Computed values

* Ba₂AuP in #160: r2SCAN unit cell dimension a 4.632 Å, unit cell dimension c 23.82 Å
* alpha-germanium(II) selenide, substitutional carbon on the selenium site (C_Se), 1 in 16: r2SCAN+rVV10 unit cell dimension a 10.89 Å, lattice constant b 3.739 Å, unit cell dimension c 4.632 Å, doped-site bond distance d_avg, averaged over the 3 nearest neighbours 1.945 Å, per-atom volume change ΔV/V0 -0.907 %
* palmierite-type Ba3Nb2O8 in R-3m, Ir substituting for Nb, 1 in 4: HSE06 unit cell dimension a 6.059 Å, unit cell dimension c 21.29 Å, doped-site bond distance d_avg, averaged over the 4 nearest neighbours 1.848 Å, per-atom volume change ΔV/V0 -0.787 %
* alpha-cadmium diphosphide, substitutional manganese on the phosphorus site (Mn_P) (site 2 of 2), 1 in 16: r2SCAN unit cell dimension a 9.874 Å, lattice constant b 5.488 Å, unit cell dimension c 5.195 Å, doped-site bond distance d_avg, averaged over the 2 nearest neighbours 2.253 Å, per-atom volume change ΔV/V0 0.144 %
* Y₂FeCo₃Si₄ in #115: r2SCAN unit cell dimension a 3.881 Å, unit cell dimension c 9.631 Å
* Mn₂CoSn in #216, substitutional chromium on the manganese site (Cr_Mn) (next to 4 Mn and 4 Sn), 1 in 16: r2SCAN (remark: doubtful: the run may have ended in a false, metastable or unconverged electronic or spin state) unit cell dimension a 6.199 Å, doped-site bond distance d_avg, averaged over the 8 nearest neighbours 2.684 Å, per-atom volume change ΔV/V0 -0.232 %
* Co₂CuSi₂ in #127, substitutional rhodium on the cobalt site (Rh_Co), 1 in 12: r2SCAN unit cell dimension a 6.582 Å, unit cell dimension c 2.586 Å, doped-site bond distance d_avg, averaged over the 13 nearest neighbours 2.593 Å, per-atom volume change ΔV/V0 1.679 %
* LaAgGa6 in P4/mmm: r2SCAN unit cell dimension a 4.545 Å, unit cell dimension c 7.654 Å
* AlN in F-43m, Co substituting for Al, 3.7% Co: r2SCAN unit cell dimension a 4.374 Å, doped-site bond distance d_avg, averaged over the 4 nearest neighbours 1.941 Å, per-atom volume change ΔV/V0 0.264 %
* monoclinic double perovskite MgLa₂HfO₆: HSE06 unit cell dimension a 5.645 Å, lattice constant b 5.769 Å, unit cell dimension c 9.820 Å, angle β between the conventional lattice vectors a and c 124.8 deg
* Au₇AgIn₂Sb₂ in #12: r2SCAN unit cell dimension a 5.676 Å, lattice constant b 5.677 Å, unit cell dimension c 16.84 Å
* MgZn₅S₄Se₂ in #156: r2SCAN unit cell dimension a 3.895 Å, unit cell dimension c 19.24 Å
* silver tetrabromomercurate(II) (Ag₂HgBr₄) in #121, substitutional selenium on the bromine site (Se_Br), 1 in 20: HSE06 unit cell dimension a 6.140 Å, unit cell dimension c 12.42 Å, doped-site bond distance d_avg, averaged over the 3 nearest neighbours 2.546 Å, per-atom volume change ΔV/V0 -2.511 %
* Ba₂Fe₂OS₂F₂ in #139: r2SCAN unit cell dimension a 4.104 Å, unit cell dimension c 19.23 Å [expt.: a = 4.124, c = 19.088 Å]
* ScCu₂O₄ in #15, substitutional lutetium on the scandium site (Lu_Sc), 1 in 4: r2SCAN unit cell dimension a 7.584 Å, lattice constant b 9.395 Å, unit cell dimension c 5.429 Å, doped-site bond distance d_avg, averaged over the 8 nearest neighbours 2.319 Å, per-atom volume change ΔV/V0 1.775 %
* Hf2PtS3Se3, Bi substituting for Se (site 1 of 3) in a sheet, 1 in 9: r2SCAN unit cell dimension a 3.645 Å, lattice constant b 18.65 Å, separation of the outermost nuclei along the surface normal 3.873 Å, doped-site bond distance d_avg, averaged over the 3 nearest neighbours 3.006 Å, relative change in area per atom -0.226 %